crystal & symmetry & case & functional & remark & result & measured \\
\hline
trigonal MgSn$_2$ZnO$_4$ & P3m1, #156 & - & r2SCAN & doubtful: it includes the strain energy of another functional's geometry & ΔH$_f$ -1.55 eV atom⁻¹ & - \\
cubic HfN & Fm$\bar{3}$m, #225 & on the lattice of NbN & PBEsol & - & density of states within about 0.2 eV of the Fermi energy 0.271 states/eV per atom; average electron speed at the Fermi level 11.93 10⁵ m/s & - \\
PtS & P42/mmc & +1.5% biaxial strain in the (100) plane & GW (G0W0@PBE) & - & computed minimum direct band gap 1.067 eV & unstrained PtS (P42/mmc): band gap 0.64 eV (thermal gap) \\
monoclinic IrRh$_2$Co$_3$ & Cm, #8 & - & PBEsol & - & magnetic moment per atom 0.93 Bohr magnetons per atom & - \\
cubic NaBi$_2$ & Fd$\bar{3}$m, #227 & - & PBE & - & volume per atom 35.1 Å³/atom & - \\
CsKTeCl6 & F-43m & +4.5% biaxial strain in the (111) plane, other dimensions held & r2SCAN+D3(BJ) & doubtful & effective mass of electrons 0.78 m_e & - \\
tetragonal CuO & P4$_2$/mmc, #131 & +1.5% shear strain between [110] and [001] & PBEsol & - & density of states within about 0.2 eV of the Fermi energy 0.547 states/eV per atom; average electron speed at the Fermi level 3.028 10⁵ m/s; E$_{strain}$ 0.019 meV/atom; shear stress 0.030 GPa & - \\
columbite TiO$_2$ & - & -2.4% biaxial strain in the (010) plane & Buckingham (force field) & - & volume per atom 9.8 Å³/atom & unstrained TiO2 (P42/mnm): volume 10.38 Å³/atom (diffraction) \\